DFT results

- AgTlI2 (No. 140), at a pressure of 2 GPa: HSE06 volume 32.1 Å³ per atom [observed: AgTlI2 (I4/mcm) at ambient pressure: volume 33.30 Å³/atom (diffraction)]
- SrNiSeO6 (No. 149), at a pressure of 2 GPa: revTPSS volume 12.3 Å³ per atom